| compound | symmetry | case | lab value | theory | remark | result |
|---|---|---|---|---|---|---|
| SnPb3F4Br4 | Cm | -1.6% strain applied along the [010] axis | - | r2SCAN+rVV10 | doubtful: the cells may differ in a second way, such as a distortion that only some of them made, so their differences needn't come from the stated change | energy relative to the unstrained cell 4.029 meV/atom; uniaxial stress, positive in tension -0.940 GPa |
| La3O4Br | P4/mmm | - | - | PBEsol | - | formation energy -3.31 eV per atom |
| In3GaP2Sb2 | R3m | +3.6% biaxial strain in the (0001) plane, other dimensions held | - | PBEsol | without LO-TO splitting | highest zone-center phonon frequency 316 cm⁻¹ |
| BiSbSeTe2 | P2/m | - | - | PBEsol0 | - | calculated band gap 1.03 eV |
| Ga3AlP4 | P-4m2 | on the lattice of Ga3AlAs4 | - | DD-r2SCANH+SOC | - | calculated band gap 2.16 eV |
| orthorhombic WP | - | - | - | PBEsol | - | lowest optical phonon at the zone centre (negative if imaginary) 126.5 cm⁻¹ |
| NaRb2TlF6 | R-3 | (0001) biaxial strain, ε = -2.25% | - | TM | - | calculated band gap 3.89 eV |
| Ba4PCl5 | Immm | - | - | PBEsol | - | calculated band gap 1.50 eV |
| LiBaZnF6 | P312 | - | - | PET-MAD-S 1.6 (machine-learned potential) | - | formation energy -2.97 eV per atom |
| WCuAl4 | P4/mmm | - | - | MACE-MPA-0 (machine-learned potential) | without LO-TO splitting | highest zone-center phonon frequency 279 cm⁻¹ |
| NbP2 | C2/m | - | - | AM05 | - | volume 15.5 Å³ per atom |
| MgSnN2 | I-42d | - | MgSnN2 (alloy, Fm-3m): band gap 2.3 eV | PBEsol | - | calculated band gap 1.05 eV |
| Mg2La2Sb2N | I4/mmm | - | - | HSE06 | - | formation energy -1.13 eV per atom |
| TiWVC3 | P3m1 | - | - | r2SCAN | - | lowest optical phonon at the zone centre (negative if imaginary) 104.5 cm⁻¹ |
| TiNb2Ru3 | P4/mmm | - | - | PBEsol | - | formation energy -0.37 eV per atom |
| HIrSSe | R3m | - | - | PBE0 | - | calculated band gap 3.28 eV |
| In4BSb5 | Imm2 | - | - | N12 | doubtful: it includes the strain energy of another functional's geometry | formation energy 0.14 eV per atom |
| La2RuPd | P4/mmm | - | - | HSE06 | - | calculated band gap 0.00 eV |
| BeZnPb2As4 | I-4 | - | - | MACE-MPA-0 (machine-learned potential) | - | bulk modulus 57 GPa |
| CaAl2S4 | I422 | - | CaAl2S4 (Fddd): optical gap 4.83 eV (at 13 K, by optical absorption, on a single crystal) | r2SCAN | - | calculated band gap 4.03 eV |
| Rb2PdF2Cl2 | Pmm2 | - | - | optB88-vdW | - | mean electron effective mass 1.39 electron masses |
| BaCdSn | P63/mmc | - | - | HSE06 | - | calculated band gap 0.00 eV |
| TiZrS3Se | Cm | - | - | optPBE-vdW | doubtful: the gap is so narrow that the bands may be inverted | hole mass (harmonic mean over directions) 0.253 m_e |
| Bi2OS2 | P4/nmm | ε_biax = +3% in the (110) plane, all other strains zero | - | rVV10 | - | lowest optical phonon at the zone centre (negative if imaginary) -92.97 cm⁻¹ |
| La3AuGa2 | P4/mmm | (001) biaxial strain, ε = -0.75% | - | HSE06 | - | volume 27.0 Å³ per atom |
| TiN | - | (111) biaxial strain, ε = +1.2% | - | r2SCAN-L | - | density of states within about 0.2 eV of the Fermi level 0.447 states/eV per atom; mean Fermi velocity 6.635 10⁵ m/s; energy relative to the unstrained cell 4.573 meV/atom; mean in-plane stress, positive in tension 6.662 GPa |
| BaMg3O4 | Pm-3m | - | - | PBEsol | - | bulk modulus 111 GPa |
| InGa3Sb2 | P-3m1 | - | - | r2SCAN | - | formation energy 0.12 eV per atom |
| Au4Se4Br3F | P1 | - | - | PBEsol | - | hole mass (harmonic mean over directions) 2.280 m_e; shear modulus (Hill average) 6.88 GPa; Young's modulus (Hill average) 17.85 GPa; Poisson's ratio (Hill average) 0.297; longitudinal speed of sound in a polycrystal 1.863 km/s |
| Nb3Ta4Mo | P4/mmm | - | - | optB88-vdW | - | density of states within about 0.2 eV of the Fermi level 1.290 states/eV per atom |
| SrNbNiAs2 | I-4m2 | - | - | PBEsol | without LO-TO splitting | highest zone-center phonon frequency 286 cm⁻¹ |
| Ag2SnTe3 | Cmc21 | - | - | r2SCAN | - | lowest optical phonon at the zone centre (negative if imaginary) 20.91 cm⁻¹; mean lattice thermal conductivity at 300 K 0.905 W/(m K); mean lattice thermal conductivity at 300 K with a single isotope of each element 0.907 W/(m K) |